* MgCrFe4O8 (Imm2): PBE+U largest atomic spin magnetic moment 4.310 Bohr magnetons
* Zn2C (Fm-3m): DFT-PBEsol aggregate compressional wave velocity V_P 6.127 km s⁻¹, transverse elastic wave velocity in the polycrystal 3.474 km s⁻¹, θ_D from the mean sound velocity 513.4 K
* CaPbHfTiO6 (Pm), under an applied pressure of 6 GPa: DFT-r2SCAN mean atomic volume 12.5 Å^3/atom
* B-niobium pentoxide, +1.6% strain along [010], no Poisson relaxation: DFT-r2SCAN directionally averaged hole effective mass (harmonic mean) 2.896 m₀
* TaWO4 (Cmmm): DFT-r2SCAN mass per unit volume 10.37 g/cm³, average nearest-neighbor distance 1.993 Å, lattice parameter a 7.023 Å, b-axis length 7.069 Å, lattice constant c 2.766 Å, avg. NN distance at the W site (6 neighbors) 2.031 Å
* PtPdTe2Se2 (P3m1): DFT-PBEsol lattice parameter a 3.909 Å, lattice constant c 19.62 Å, mass per unit volume 9.138 g/cm³, average nearest-neighbor distance 2.598 Å, shortest Pt nearest-neighbour distance 2.570 Å, maximum distance from Pt to its first-shell neighbors 2.651 Å
* ScGaN2 (C2): DFT-PBE lattice parameter a 5.441 Å, b-axis length 9.279 Å, lattice constant c 5.440 Å, mass per unit volume 5.518 g/cm³, average nearest-neighbor distance 2.144 Å, angle β between the conventional lattice vectors a and c 110.3 deg
* GeSi7 (P-43m), biaxial ε_∥ = -1.5%, (001) plane: PET-OMat-S (machine-learned potential) E_strain 4.636 meV per atom, avg. in-plane stress (+ = tension) -2.470 GPa
* rock-salt LaSe (Fm-3m): SevenNet-l3i5 (machine-learned potential) arithmetic mean of the Voigt and Reuss shear moduli 28.52 GPa, VRH Young's modulus 75.95 GPa, C11 182.1 GPa, C12 21.69 GPa, C44 11.79 GPa, ν_H 0.332
* Al2NP (P3m1): PET-OMat-S (machine-learned potential) (remark: without LO-TO splitting) top zone-centre optical mode 625 cm^-1
* SiO2 (silica) (I4/mmm), under an applied pressure of 6 GPa: PBE+D3 calculated E_g^dir 5.442 eV [experimental value: SiO2 (P42/mnm) at ambient pressure: optical gap 8.75 eV (single crystal, 290 K, optical absorption threshold)]
* KBiHf2S6 (P4/mmm): LAK directionally averaged hole effective mass (harmonic mean) 0.694 m₀
* Ta2Te3Se, sheet: DFT-PBE calculated E_gap 0.00 eV
* ZrO2 (zirconia) (P42/nmc): DFT-PBEsol (remark: doubtful) directionally averaged hole effective mass (harmonic mean) 1.575 m₀
* FeCl2 (ferrous chloride) (Pnn2): DFT-PBEsol mass per unit volume 3.650 g/cm³, average nearest-neighbor distance 2.401 Å, lattice parameter a 5.507 Å, b-axis length 5.796 Å, lattice constant c 3.612 Å, avg. NN distance at the Fe site (4 neighbors) 2.412 Å [experimental value: FeCl2 (hexagonal, R-3m): density 3.16 g/cm³ (298 K)]
* MgCdF4 (Cmmm), biaxial ε_∥ = +1.5%, (010) plane: DFT-PBEsol (remark: doubtful) minimum optical phonon frequency ω_min at the Γ point (imaginary modes negative) 47.24 cm^-1
* BaSrZr2O6 (Amm2), biaxial ε_∥ = -1.5%, (100) plane: HSE06@PBE calculated E_g^dir 5.391 eV
* FeOCl-type titanium nitride bromide, biaxial ε_∥ = +1.5%, (001) plane: PBE+D3(BJ) (remark: doubtful) effective mass of electrons 0.26 m₀
* Pb2HfTiO6 (Pmm2), biaxial ε_∥ = +1.2%, (100) plane: PET-MAD-S 1.6 (machine-learned potential) mean atomic volume 13.7 Å^3/atom
* Ca2TiVO6 (P4/mmm): PET-OMat-S (machine-learned potential) mean atomic volume 11.6 Å^3/atom
* Nb2CN (Imma): LDA (VWN) electronic DOS in a window of about ±0.4 eV centered on the Fermi energy 0.374 states/eV per atom
* TaNb4N5 (Amm2), biaxial ε_∥ = -0.8%, (001) plane: DFT-r2SCAN electronic DOS in a window of about ±0.2 eV centered on the Fermi energy 0.074 states/eV per atom, E_strain 3.472 meV per atom, avg. in-plane stress (+ = tension) -6.110 GPa
* SnCd2S3 (I4/mmm): PET-OMAD-S (machine-learned potential) arithmetic mean of the Voigt and Reuss shear moduli 30.25 GPa, VRH Young's modulus 79.40 GPa, C11 104.0 GPa, C12 60.52 GPa, C13 42.46 GPa, C33 136.7 GPa
* HfTaSi2 (Pmmm): PET-OMat-S (machine-learned potential) arithmetic mean of the Voigt and Reuss shear moduli 63.50 GPa, VRH Young's modulus 167.0 GPa, ν_H 0.315, aggregate compressional wave velocity V_P 4.764 km s⁻¹, transverse elastic wave velocity in the polycrystal 2.477 km s⁻¹, θ_D from the mean sound velocity 323.1 K
* Ga2AlAsSb2 (Imm2), biaxial ε_∥ = -3%, (001) plane: DFT-r2SCAN mean atomic volume 26.0 Å^3/atom
* Sn2Ge2SSe3 (Pm): GW (G0W0 from PBEsol) calculated E_g^dir 1.098 eV
* WMoN2 (P-3m1), biaxial ε_∥ = -1.5%, (0001) plane: SevenNet-l3i5 (machine-learned potential) E_strain 8.846 meV per atom, avg. in-plane stress (+ = tension) -9.585 GPa
* Gd2O2Se (gadolinium oxyselenide) (P-3m1): SCAN total magnetic moment per atom 2.80 μB/atom
* GeZrO4 (P-4m2): DFT-r2SCAN (remark: doubtful) directionally averaged hole effective mass (harmonic mean) 1.577 m₀
* defect chalcopyrite cadmium gallium telluride (I-4), biaxial ε_∥ = -2%, (100) plane: DFT-PBEsol calculated E_gap 0.99 eV
* NbVO5 (Cm), [010]–[100] shear strain: +4.5%: PET-OMat-S+D3(BJ) (machine-learned potential) E_strain 1.873 meV per atom, shear stress σ_s 0.982 GPa
* LiH2N (Fddd): PBE+D3(BJ) mass per unit volume 1.291 g/cm³, average nearest-neighbor distance 1.280 Å, lattice parameter a 6.626 Å, b-axis length 6.894 Å, lattice constant c 10.35 Å, shortest Li–X distance (X any atom) 2.043 Å [experimental value: LiH2N (tetragonal, I-4): density 1.178 g/cm³]